DFT results

[PBEsol] chromium(II) selenide [P63/mmc] (remark: not the ground state): atomic volume = 16.9 A^3/atom; vs expt.: volume 17.97 Å³/atom (diffraction)
[mBEEF] CaHg3F8 (calcium mercury fluoride) [Pm-3m]: atomic volume = 14.6 A^3/atom
[r2SCAN] AcO6SSc [P312]: atomic volume = 13.0 A^3/atom
[HSE06] AlB2-type chromium diboride, +0.75% (11-20) biaxial strain: atomic volume = 8.1 A^3/atom; vs expt.: unstrained CrB2 (P6/mmm): volume 7.82 Å³/atom (diffraction)
[HSE06] Ba2AuIn3 [Cm], +1.5% biaxial strain in the (001) plane: atomic volume = 31.9 A^3/atom
[GFN1-xTB (tight binding)] Sn6Si3Ge [R3m]: atomic volume = 28.9 A^3/atom
[HSE06] intermetallic W2V3MoCr2 [I4mm]: atomic volume = 13.5 A^3/atom
[HSE06] Al5As2BiSe3 [Pmm2]: atomic volume = 25.8 A^3/atom
[PBEsol] lead titanate [Imma]: atomic volume = 13.0 A^3/atom; vs expt.: PbTiO3 (P4mm): volume 12.68 Å³/atom (298 K, diffraction)
[SevenNet-l3i5 (machine-learned potential)] calcium hexafluoroplumbate [Fm-3m], under 2 GPa pressure: atomic volume = 19.9 A^3/atom
[SevenNet-0 (machine-learned potential)] KMgN3O6 [R3]: atomic volume = 13.2 A^3/atom
[HISS+SOC] NbWHfC3 (niobium tungsten hafnium carbide) [P3m1]: atomic volume = 13.9 A^3/atom
[MACE-MPA-0 (machine-learned potential)] AlBGaP3 [P3m1], +0.75% (0001) biaxial strain: atomic volume = 18.0 A^3/atom
[GFN1-xTB (tight binding)] InGa2Al3As6 [P3m1], +1.5% biaxial strain in the (0001) plane: atomic volume = 23.4 A^3/atom
[r2SCAN] Ti3ZnO (titanium zinc oxide) [P63/mmc]: atomic volume = 13.6 A^3/atom
[rMS-RPBEl] cubic trivanadium silicide, -0.8% [111] uniaxial strain: atomic volume = 12.9 A^3/atom; vs expt.: unstrained V3Si (Pm-3n): volume 13.03 Å³/atom (diffraction)
[SCAN] V6N [P-31m]: atomic volume = 12.3 A^3/atom
[PBEsol] intermetallic LaRuGa5 [P4/mmm]: atomic volume = 19.0 A^3/atom
[r2SCAN+rVV10] Cu2HgSiSTe2Se [Cm]: atomic volume = 24.0 A^3/atom
[HSE06] AlLaSSe [Pm]: atomic volume = 23.6 A^3/atom
[PBEsol] ZnIr2Sn2 [P-3m1]: atomic volume = 17.9 A^3/atom
[HSE06] Ti3Pd5 [P4/mmm], +3% biaxial strain in the (001) plane: atomic volume = 15.8 A^3/atom
[r2SCAN] bismuth sulfide [P-421c]: atomic volume = 30.2 A^3/atom; vs expt.: Bi2S3 (Pnma): volume 25.11 Å³/atom (diffraction)
[HISS] intermetallic FeCo5 [P-62m] (remark: doubtful: the cell isn't fully relaxed): atomic volume = 12.1 A^3/atom